Cu2Li [Fd-3m, no. 227] / r2SCAN meta-GGA / formation energy: 0.0 eV/atom
Dy2Ge2In(211) surface [P4/mbm, no. 127] / r2SCAN meta-GGA / surface energy: 0.9 J/m2
AlCu2GaS4 [I-4, no. 82] / r2SCAN meta-GGA / magnetic moment: 0.0 μB/atom
GeNiO6Te [P-31c, no. 163] / HSE06 (on a learned potential's structures, which DFT didn't relax again where its forces were small, with any size correction from that potential's own relaxations, and in HSE06's lattice) (remark: here with no correction for the supercell's size) / migration barrier for interstitial Cu along the easiest path, by HSE06: 0.264 eV
GaGe2LiSe6 [Cc, no. 9] / r2SCAN meta-GGA / formation energy: -0.6 eV/atom
beryllium (Be) [P63/mmc, no. 194], (11-20) surface / r2SCAN meta-GGA / surface energy: 2.2 J/m2 [observed: Be (hcp, P63/mmc): mean surface energy = 1 J/m²]
AsGePZn [I212121, no. 24] / r²SCAN+rVV10 / shear modulus: 49 GPa / Young's modulus: 123 GPa
Ni2P2Y [I4/mmm, no. 139] / r2SCAN meta-GGA / magnetic moment: 0.0 μB/atom
AlFe3Mn4(10-2) surface [C2/m, no. 12] / r2SCAN meta-GGA / surface energy: 2.0 J/m2
InSY2 [P63/mmc, no. 194] / r2SCAN meta-GGA / magnetic moment: 0.0 μB/atom
AuCa [Cmcm, no. 63] / r²SCAN+rVV10 / bulk modulus: 56 GPa
Ga7La3Pt4(112) surface [C2/m, no. 12] / r²SCAN+rVV10 / surface energy: 1.2 J/m2
As4CdO12Pd [P-31m, no. 162], neutral vacancy on the oxygen sublattice (V_O) / r2SCAN meta-GGA / change of the net moment by a vacancy: 2 μB
RbRuS2 [C2/c, no. 15] / HSE06 hybrid DFT / calculated band gap: 1.0 eV
TiNi2Rh [P4/mmm], neutral Ti vacancy, Ti-rich / r2SCAN meta-GGA / formation energy: 4.2 eV
Mg16P32SiSn15 [I-4, no. 82] / r²SCANh / formation energy: -0.4 eV/atom
Fe8MnTa3(20-21) surface [P3m1, no. 156] / r2SCAN meta-GGA / surface energy: 2.8 J/m2
nickeline (NiAs) [P63/mmc] / r²SCAN-L / volume: 14 Å³/atom [observed: volume = 14.07 Å³/atom (diffraction)]
HNbTe2 [R3m, no. 160] / r²SCAN+rVV10 / volume: 21 Å³/atom
NbRhSi [Pnma, no. 62] / r2SCAN meta-GGA / elongation of the equilibrium shape: 1.01 / flatness of the equilibrium shape: 1.03 / share of the equilibrium shape on its main form of face: 36 % / mean surface energy of the equilibrium shape: 2.543 J/m² / formation energy of a 5 nm particle: -0.640 eV per atom / sphericity of the equilibrium shape: 0.95
STGS (Sr3Ga3TaSi2O14) [P321, no. 150] / HSE06 hybrid DFT / calculated band gap: 5.8 eV
RbS2Sc [R-3m, no. 166] / r²SCAN+rVV10 / calculated band gap: 2.1 eV
CuBC4N4 [P-43m] / DD-r²SCANH with spin-orbit coupling / calculated band gap: 6.4 eV
lithium calcium germanate (Li2CaGeO4) [I-42m, no. 121], start: HSE06 / G0W0@HSE06 / least direct gap by G0W0 from HSE06: 7.72 eV / excess of the least direct gap over the band gap by G0W0 from HSE06: 0.04 eV